Simulation summary

orthorhombic Ba(OH)2 in P212121
functional: PBE
density: 4.33 g/cm³
energy above competing phases: 20 meV/atom
cohesive energy: 4.31 eV/atom
lab value: Ba(OH)2 (rhombic): density = 4.5 g/cm³ (293 K)

MgCl2 in P-62m
functional: vdW-DF-cx
volume: 21.8 Å³ per atom
lab value: MgCl2 (P-3m1): volume = 22.68 Å³/atom (diffraction)

orthorhombic S2Cl2 in Fdd2
functional: r²SCAN+D4
volume: 29.8 Å³ per atom

orthorhombic MgNbF7 in Imma
functional: r2SCAN
density: 2.87 g/cm³
cohesive energy: 5.08 eV/atom

cubic ordered Cs0.5Rb0.5NbCl3 in Fm-3m
functional: r²SCAN+rVV10
largest atomic moment: 1.76 μB
magnetisation: 0.00 T
lead of parallel spins over the best other order: -230 meV per magnetic atom

orthorhombic Cs2GeP2 in Ibam
functional: r2SCAN
energy given off on taking up O2: 7.95 eV per molecule
mass that the first step takes up as O2: 4.6 %

orthorhombic NaMn2AlO6 in Cmcm
functional: r²SCAN+rVV10
bulk modulus: 81 GPa

triclinic Li2Mg5Ni3O10 in P-1
functional: r2SCAN
remark: the magnetic order is undecided
net moment: 0.20 μB per atom